Computed values

According to AM05, MnFeAuAl3 intermetallic (space group I4/mmm, tetragonal) has a magnetic moment of 0.34 μB/atom. According to PBEsol+SOC, FeTl3 intermetallic (space group P42/mnm, tetragonal) has a magnetic moment of 0.59 μB/atom. At the DFT-r2SCAN level, MoCr2Al (space group Fm-3m) (remark: doubtful) shows a magnetic moment of 0.75 μB/atom. At the PBEsol+SOC level, PtPdNi4 intermetallic (space group F-43m, cubic) (remark: doubtful) shows a magnetic moment of 0.48 μB/atom. At the DFT-PBEsol level, MnCoGa intermetallic (space group I4mm, tetragonal) shows a magnetic moment of 1.43 μB/atom. At the DFT-PBEsol level, iron aluminum germanide (Fe3Al2Ge) (space group P-3m1, trigonal) (cell parameters taken from Fe3Al2Si) shows a magnetic moment of 0.15 μB/atom. At the DFT (LDA) level, WNi4 intermetallic (space group I4/mmm, tetragonal) (cell parameters taken from WRh4) shows a magnetic moment of 0.23 μB/atom. According to DFT (LDA), Ni3Au3Ag2 intermetallic (space group Fmm2, orthorhombic) (remark: doubtful) has a magnetic moment of 0.06 μB/atom. According to AM05, Co10SiGe (space group C2/m, monoclinic) has a magnetic moment of 1.05 μB/atom. According to LDA (VWN), vanadium(IV) sulfide (space group R-3m, rhombohedral) has a magnetic moment of 0.00 μB/atom. According to DFT-r2SCAN, niobium iron cobalt silicide (NbFeCoSi) (space group F-43m, cubic) has a magnetic moment of 0.50 μB/atom. According to r2SCAN+rVV10, VWS2Te2 (space group P3m1) (on the lattice of NbWS2Te2) has a magnetic moment of 0.17 μB/atom. According to DFT-HSE06, PdNi2Ga intermetallic (space group P4/mmm, tetragonal) ((110) biaxial strain, ε = -1.6%) (remark: doubtful: it relaxed to a cell whose proportions differ from the given one's by over 8%) has a magnetic moment of 0.32 μB/atom. According to WC, FeBe3 (space group P4/mmm) (remark: not the ground state) has a magnetic moment of 0.00 μB/atom. At the DFT-HSE06 level, TaNb3Mn2 (space group Fmm2) shows a magnetic moment of 0.54 μB/atom. At the DFT-PBEsol level, cobalt silicide (Co5Si) (space group Cmmm, orthorhombic) shows a magnetic moment of 0.92 μB/atom. At the HISS level, gadolinium orthovanadate (space group P4/nbm, tetragonal) (-3% [110] uniaxial strain) shows a magnetic moment of 1.17 μB/atom. At the DFT-PBEsol level, V2WIn intermetallic (space group P4/mmm, tetragonal) (cell parameters taken from Ti2WIn) shows a magnetic moment of 0.10 μB/atom. At the DFT-PBEsol level, cobalt gallium germanide (Co3Ga2Ge) (space group Cmmm, orthorhombic) (shear strain of +1.2% between the [100] and [001] directions) shows a magnetic moment of 0.24 μB/atom. According to DFT-PBEsol, CaLaPrZn intermetallic (space group I4/mmm, tetragonal) has a magnetic moment of 0.70 μB/atom. At the DFT-HSE06 level, Co4PtNi (space group P6/mmm) (at 6 GPa) shows a magnetic moment of 1.53 μB/atom. According to WC, VRuCuAu intermetallic (space group Pmmm, orthorhombic) has a magnetic moment of 0.25 μB/atom. According to GAM, manganese gallium germanide (MnGaGe) (space group P4/nmm, tetragonal) (shear strain of +1.5% between the [110] and [001] directions) has a magnetic moment of 1.05 μB/atom. In experiments on unstrained MnGaGe (P4/nmm), the net moment is 0.553 μB/atom (at 4.2 K, from the saturation magnetisation). At the optB88-vdW level, ScTiFe4 intermetallic (space group F-43m, cubic) (remark: doubtful) shows a magnetic moment of 0.89 μB/atom. According to DFT-r2SCAN, Cs2RhClBr5 (space group I4mm, tetragonal) has a magnetic moment of 0.11 μB/atom. According to BEEF-vdW, hafnium vanadium sulfide (HfVS4) (space group P2/m, monoclinic) (remark: doubtful: it relaxed to a cell whose proportions differ from the given one's by over 8%) has a magnetic moment of 0.17 μB/atom. At the DFT (LDA) level, Co2Si (space group Fm-3m) (remark: doubtful) shows a magnetic moment of 0.00 μB/atom. At the LDA+U level, calcium manganese phosphide (CaMn2P2) (space group P-3m1, trigonal) shows a magnetic moment of 0.55 μB/atom. At the DFT (LDA) level, Ni3Pd intermetallic (space group I4/mmm, tetragonal) shows a magnetic moment of 0.56 μB/atom. In experiments on Ni0.75Pd0.25 (alloy, Fm-3m), the saturation moment per atom is 0.59 μB. According to DFT-PBEsol, NiAs-type chromous sulfide (cell parameters taken from NbS) has a magnetic moment of 1.51 μB/atom. According to r2SCAN+rVV10, manganese mercury telluride (Mn3HgTe4) (space group P1, triclinic) (-3% [010] uniaxial strain) has a magnetic moment of 0.00 μB/atom. According to HISS, VMnIn2 intermetallic (space group F-43m, cubic) has a magnetic moment of 2.20 μB/atom.